Compound; Symmetry; Functional; Result; expt.
rock-salt AgCl; -; PBE+D3; average volume per atom 21.3 Å^3/atom; volume = 21.33 Å³/atom (diffraction)
MnNiSe2; R-3m; r²SCAN; "DOS within ~0.2 eV of E_F 0.760 states/eV per atom; average v_F 4.058 10⁵ m/s; spin polarization around the Fermi energy -42.29 %; largest on-site spin moment 4.192 Bohr magnetons"; -